DFT results

According to DFT (LDA), L21 TiCo2Mn ([110], [001] shear strain component = +2.4%) has a magnetic moment per atom of 1.25 Bohr magnetons per atom.
According to PBE+D3(BJ), CdZnSSe in Pmm2, No. 25 has a volume of 23.9 Å^3/atom.
At the HSEsol level, a two-dimensional crystal of MoSSe (remark: doubtful) shows an electron affinity (EA) of 3.69 eV.
According to MACE-MPA-0 (machine-learned potential), MgSc2V2Cd in Cmmm, No. 65 (+2.4% biaxial strain parallel to (001)) has an E(ε) − E(0) of 5.128 meV atom⁻¹ and an average in-plane normal stress (+ tensile, − compressive) of 1.620 GPa.
According to DFT (LDA), B2NP in R3m, No. 160 has an elastic constant C33 of 633.3 GPa and an elastic constant C44 of 190.5 GPa.
According to AM05, Cu5Co3 in P-6m2, No. 187 has an electronic density of states near the Fermi level (within about 0.2 eV) of 1.340 states/eV per atom, a spin polarization P close to the Fermi level of -76.35 % and a largest on-site spin moment of 1.650 Bohr magnetons.
At the DFT (r2SCAN) level, AuCuSn8 in C222, No. 21 (remark: doubtful) shows an electronic density of states near the Fermi level (within about 0.2 eV) of 0.415 states/eV per atom.
At the PET-OMAD-S (machine-learned potential) level, Hf3CN2 in P2/m, No. 10 (+3% biaxial strain parallel to (100)) shows an E(ε) − E(0) of 30.44 meV atom⁻¹ and an average in-plane normal stress (+ tensile, − compressive) of 13.43 GPa.
At the optB86b-vdW level, ScMn6Sn6 in P6/mmm, No. 191 (magnetic ordering: ferromagnetic) (remark: doubtful: it includes the strain energy of another functional's geometry) shows a ΔHf of -0.15 eV atom⁻¹.
According to PW91, GaSi2 in P-3m1, No. 164 (with the lattice vectors of GaAl2) has an electronic density of states near the Fermi level (within about 0.2 eV) of 0.438 states/eV per atom.
According to GW (G0W0@PBE), AlAs has a theoretical Eg of 2.11 eV. In the lab, AlAs (F-43m) shows a band gap of 2.17 eV (indirect, approximate).
According to PET-OMat-S (machine-learned potential), BiNb2AsS4 in P-3m1, No. 164 has a minimum optical phonon frequency ω_min at the Γ point (imaginary modes negative) of 26.40 1/cm.
According to DFT (r2SCAN), LiCoF4 in P2_1/c, No. 14 (-2% [100] uniaxial strain) (remark: not the ground state) has a largest on-site spin moment of 3.052 Bohr magnetons, an E(ε) − E(0) of 0.803 meV atom⁻¹ and an applied uniaxial stress (σ > 0 for tension) of -1.253 GPa. In experiments on LiCoF4 (P21/c), the ordered moment is 3.62 μB (for Co, at 2 K, by neutron diffraction, on a powder).
At the DFT (PBE) level, SnSiO4 in F-43m, No. 216 shows an electron effective mass of 0.45 m_0.
According to DFT (LDA), hcp Ru in P63/mmc (remark: doubtful) has a Fermi-surface average of vF of 6.758 10⁵ m/s.
According to DFT (PBEsol), WMoSi4 in P2, No. 3 has an a-axis lattice constant of 6.587 angstrom, a lattice constant b of 4.578 angstrom, a c of 7.928 angstrom, a density of 8.171 g/cc, an average nearest-neighbor distance of 2.556 angstrom and a β (conventional cell) of 90.00 °.
According to hybrid DFT (HSE06), tetragonal BaTiO3 in P4mm (-2% uniaxial strain along [001]) has a theoretical Eg of 3.21 eV. In experiments on unstrained BaTiO3 (P4mm), the band gap is 3.23 eV.
At the DFT (PBEsol) level, MnVAsPb in P3m1, No. 156 shows a magnetic moment per atom of 0.74 Bohr magnetons per atom.
According to DFT (PBE), MgZn3Se4 in P3m1, No. 156 has a theoretical Eg of 1.34 eV.
According to DFT (PBEsol), Ca2RhO4 in Cmce, No. 64 has an electronic density of states near the Fermi level (within about 0.4 eV) of 0.528 states/eV per atom, a spin polarization P close to the Fermi level of -19.13 % and a largest on-site spin moment of 0.352 Bohr magnetons.
According to r²SCAN+rVV10, SrPbRu2O6 in Pmma, No. 51 (Pmma ordering, 67% unlike pairs) (remark: doubtful: it includes the strain energy of another functional's geometry) has a ΔE relative to the Imm2 configuration of 1.853 meV atom⁻¹.
According to PET-OMat-S (machine-learned potential), PtNi6Al in P4/mmm, No. 123 (remark: without LO-TO splitting) has a highest optical phonon frequency at Γ of 322 1/cm.
At the PET-OMat-S (machine-learned potential) level, Ba2Zr2Hf3O12 in R-3, No. 148 shows an elastic constant C44 of 55.19 GPa, a νH of 0.283, a speed of sound (longitudinal, polycrystalline) of 5.346 km s⁻¹, a shear sound speed (polycrystalline) of 2.941 km s⁻¹ and a θD from the mean sound velocity of 400.8 K.
At the DFT (PBE) level, GaP (with the lattice vectors of InP) shows a speed of sound (longitudinal, polycrystalline) of 4.418 km s⁻¹, a shear sound speed (polycrystalline) of 3.202 km s⁻¹ and a θD from the mean sound velocity of 345.2 K. In experiments on unstrained GaP (cubic, F-43m), the Debye temperature is 445 K (300 K).